Computed values

Al5 As2 P3(100) surface (C2, #5), slab thickness = 4.4 Å by DFT-LDA (remark: doubtful: it includes the strain energy of another functional's geometry) -> specific surface energy 1.3 J/m²
Ba2AgZn3Sn4 intermetallic (P-4m2, #115) by r2SCAN+SOC -> DOS within ~0.4 eV of EF 0.313 states/eV per atom
Ga2AlN3 (P3m1) by DFT-LDA -> calculated maximum gap around the Fermi energy 2.585 eV, calculated energy of the lowest unoccupied state relative to the highest occupied state 2.585 eV; vs experiment: Ga2AlN3 (alloy, P63mc): band gap 4.09 eV (film, photoluminescence peak)
Sc4RhAu2Ag intermetallic (R-3m, #166), (11-20) slab, slab thickness = 4.7 Å by r2SCAN meta-GGA -> DOS within ~0.2 eV of EF 0.869 states/eV per atom